Simulation summary

Within SevenNet-0 (machine-learned potential), ZnN₂O₆ (Pa3̄, no. 205) (biaxial ε_∥ = -3%, (110) plane) is found to have a volume per atom of 12.0 A^3/atom. Within DFT (LDA), RhO₂ (Fm3̄m, no. 225) is found to have a volume per atom of 9.3 A^3/atom. MgZnO2 (Pm) (-1% biaxial strain in the (001) plane) was studied in rigid-ion Morse (force field), where its volume per atom equals 9.2 A^3/atom. Within DFT-PBE, Cd₂InN (Cmcm, no. 63) is found to have a volume per atom of 20.8 A^3/atom. Within CHGNet 0.3.0 (machine-learned potential), HfNb3O8 (Pmm2) is found to have a volume per atom of 11.2 A^3/atom. Within DFT-r2SCAN, zinc-blende ZnS (P = 6 GPa) is found to have a volume per atom of 18.2 A^3/atom. As measured, ZnS (F-43m) at ambient pressure has a volume of 19.84 Å³/atom (diffraction). Within MACE-MPA-0 (machine-learned potential), KScTi₂O₆ (I4̄2m, no. 121) is found to have a volume per atom of 11.2 A^3/atom. Bi2TeSe (P3m1) (+1% biaxial strain in the (0001) plane) was studied in GFN1-xTB (tight binding), where its volume per atom equals 28.9 A^3/atom. Within DFT-PBEsol, ScAl5N6 (C2/m) (+1% uniaxial strain along [010]) is found to have a volume per atom of 8.9 A^3/atom. Within DFT (LDA), Ge₃Ga₂Se₆ (R3m, no. 160) is found to have a volume per atom of 21.7 A^3/atom. Within DFT-r2SCAN, AgHF₂ (R3̄m, no. 166) is found to have a volume per atom of 14.0 A^3/atom. Within PBE+U, CuVO₂F₂ (P2₁/c, no. 14) is found to have a volume per atom of 10.9 A^3/atom.